Fe2Al3Si (#227), Ni_{Si} center, 1 in 4 by r²SCAN+rVV10 => density of states N(E) averaged over approximately E_F ± 0.4 eV 0.613 states/eV per atom
Ta5Sn (010) (#65), 6.8 Å film by r2SCAN => WF 5.04 eV
Nb2RhAl3 (P63/mmc), (10-10) surface, 13.5 Å film by HSE12 => density of states N(E) averaged over approximately E_F ± 0.2 eV 0.309 states/eV per atom
Ba2NiAuAs2 (#187), neutral Au_{i} center, 24-atom cell by r2SCAN (remark: doubtful: a label or description may not fit the structure that was computed) => largest host-atom relaxation distance 2.343 Å
Ca4Pd2N (I4/mmm) by HSE03 => calculated band gap 0.00 eV
BaSr, (001)-oriented film, about 10 Å thick, with La for the outermost Ba by HSE06 => WF 2.68 eV
MgScZnIn (110) (#216), 7.2 Å film by r2SCAN => density of states N(E) averaged over approximately E_F ± 0.2 eV 0.568 states/eV per atom
Pd2SnSe3 (#164) by HSE06 => density of states N(E) averaged over approximately E_F ± 0.4 eV 0.431 states/eV per atom
Mg2HfZrRh4 (#123) by optB88-vdW => density of states N(E) averaged over approximately E_F ± 0.4 eV 0.338 states/eV per atom
Sn2CdTeS2 (#63) by HSE06 => calculated band gap 0.00 eV
germanium oxide (GeO2) (#33), (010) facet, 7.2 Å film by HSE06 => calculated minimum direct band gap 4.121 eV; vs measured: bulk GeO2 (rutile, P42/mnm): band gap 4.68 eV (10 K, optical absorption)
Bi2Si3O8Br (P1), middle pair by HSE06 => calculated maximum bandgap in the neighbourhood of the Fermi energy 3.207 eV, calculated occupied-unoccupied gap 1.665 eV
Mn12Ge2SnSi (#202) by r2SCAN => density of states N(E) averaged over approximately E_F ± 0.4 eV 0.638 states/eV per atom, electron spin polarization in an energy window around E_F -55.62 %, max. atomic spin moment m_s 3.739 μB
AuAg2 (#70), Cd_{Ag} center (next to 8 Ag and 4 Au), 1 in 16 by r2SCAN => density of states N(E) averaged over approximately E_F ± 0.4 eV 0.269 states/eV per atom
Ti2SbTe2 (#166) by r²SCAN+D3(BJ) => lattice constant a 3.841 Å, cell length c 29.29 Å, calculated density 6.294 g/cc, average nearest-neighbor distance ⟨d_NN⟩ 2.762 Å, mean interlayer spacing ⟨d⟩ 9.762 Å
LiTiTe2 (11-20) (#164), 9.7 Å film by r2SCAN => WF 4.66 eV